Simulation summary

Zr4TiC5 (R-3m)
functional: r2SCAN
density: 6.28 g cm⁻³
ΔE vs. competing phases: 40 meV per atom
energy of cohesion: 7.51 eV atom⁻¹
Fermi-level density of states: 0.14 per eV per atom

BiLa2N (R-3m, no. 166)
functional: r2SCAN+rVV10
computed Eg: 0.00 eV

Hf8PdAs4Te8 (R-3m, no. 166)
functional: r2SCAN
density: 9.05 g cm⁻³
ΔE vs. competing phases: 42 meV per atom
energy of cohesion: 5.02 eV atom⁻¹
Fermi-level density of states: 0.35 per eV per atom

WCa4Sb4O13 (P4/m, no. 83)
functional: r2SCAN+rVV10
density: 4.61 g cm⁻³
ΔE vs. competing phases: 185 meV per atom
energy of cohesion: 5.23 eV atom⁻¹

NiY4S3 (P2/c, no. 13)
functional: r2SCAN
bulk elastic modulus: 81 GPa

α-SnO (P4/nmm, no. 129)
functional: r2SCAN+rVV10
bulk elastic modulus: 46 GPa
observed: bulk modulus = 35 GPa (powder, energy-dispersive X-ray diffraction under pressure)

InZr (Cmcm, no. 63)
functional: r2SCAN
E_form: -0.35 eV atom⁻¹

Rh7Hf6As3Te4(02-21) surface (R3, no. 146)
functional: r2SCAN
remark: may be polar
E_surf: 1.46 J/m2

CaSr2Li4Si2N6 (C2/m, no. 12)
functional: r2SCAN
density: 3.49 g cm⁻³
ΔE vs. competing phases: 39 meV per atom
energy of cohesion: 4.40 eV atom⁻¹

Ba2Ge3SiO10 (P21)
functional: HSE06
E_form: -2.35 eV atom⁻¹

tetragonal MoMgSr2O6
functional: r2SCAN
r2SCAN electronic dielectric constant: 4.42

Ba2GeS4 (Pnma, no. 62)
functional: r2SCAN
bulk elastic modulus: 35 GPa

orthorhombic CuGeO3
functional: r2SCAN+U
bulk elastic modulus: 52 GPa
observed: bulk modulus = 40 GPa

Sr2CoUO6 (P21/c)
functional: r2SCAN+U
overpotential for the oxygen evolution reaction (OER): 0.53 V
Gibbs free energy change for converting adsorbed OH to adsorbed O: 1.76 eV
ΔG(*OH): 0.27 eV
absolute difference between 1.6 eV and the free energy change of the OH-to-O step: 0.16 eV

Hf2AlTlO7 (Cmcm, no. 63)
functional: r2SCAN+rVV10
mean atomic volume: 10.9 Å^3/atom

NbTaSc2Si4O16 (P-4m2, no. 115)
functional: r2SCAN
remark: with spin-orbit coupling
ΔE vs. competing phases: 41 meV per atom

Pd7Se4 (P2_12_12, no. 18)
functional: HSE06
E_form: -0.39 eV atom⁻¹

AlIn2As3 (Cmc2_1, no. 36)
functional: r2SCAN+rVV10
bulk elastic modulus: 65 GPa

Se3S (C2, no. 5)
functional: r2SCAN+rVV10
modulus of elasticity in shear: 10 GPa
Young's modulus: 26 GPa

SnInNaTeSe6 (C2, no. 5)
functional: r2SCAN+rVV10
E_form: -0.52 eV atom⁻¹

Fe3CuAl4 (P1)
functional: r2SCAN
modulus of elasticity in shear: 51 GPa
Young's modulus: 134 GPa

CuGe12Si16P3 (P1, no. 1)
functional: r2SCAN
density: 3.71 g cm⁻³
ΔE vs. competing phases: 70 meV per atom
energy of cohesion: 4.21 eV atom⁻¹

InAuZn2S4 (R-3m, no. 166)
functional: r2SCAN
density: 5.49 g cm⁻³
ΔE vs. competing phases: -1 meV per atom
energy of cohesion: 3.33 eV atom⁻¹

Cu3AsS4(110) surface (Pmn2_1, no. 31)
functional: r2SCAN
E_surf: 0.26 J/m2